## Ga5AlN6 (R3), +1% uniaxial strain along [0001], other dimensions held
PBEsol results
directional harmonic mean hole mass ⟨1/m_h*⟩⁻¹: 0.512 m_e
strain energy E_s: 1.264 meV/atom
tension-positive uniaxial stress: 3.768 GPa

## CdI2-type HfSe2, -1.5% uniaxial strain along [11-20]
LDA results
strain energy E_s: 1.956 meV/atom
tension-positive uniaxial stress: -1.695 GPa

## RhAl2 (P4/mmm)
MACE-MPA-0 (machine-learned potential) results
bulk modulus: 135 GPa

## ordered Ga0.5Al1.5O3 (R3), -1% uniaxial strain along [11-20]
PBEsol results
remark: doubtful
directional harmonic mean hole mass ⟨1/m_h*⟩⁻¹: 1.691 m_e

## In3Lu (Pm-3m)
r2SCAN results
volume per atom: 23.8 Å3/atom
observed: volume = 23.59 Å³/atom (diffraction)

## Co5Ge2Ni3Si2 (Pmm2)
PBE results
total magnetic moment per atom: 0.08 μ_B/atom

## O2Sn (P6222)
RPBE+D3 results
CBM effective mass: 0.35 m_e
observed: O2Sn (rutile, P42/mnm): electron mass = 0.24 m_e

## InMn2NaS4 (I-42m)
PBE+U results
total magnetic moment per atom: 0.00 μ_B/atom

## CuLi2NaSe4Ti (P-42m)
PET-OMat-S (machine-learned potential) results
formation energy from the elements: -1.04 eV/atom

## BN, 2D sheet
r2SCAN results
remark: without LO-TO splitting
highest optical phonon frequency at Γ: 1363 cm^-1

## luzonite-type In0.25Ga0.75P
LDA results
volume per atom: 20.9 Å3/atom

## OSr (P63/mmc), started as wurtzite
PBEsol results
energy relative to the P63/mmc phase: -7.38 meV/atom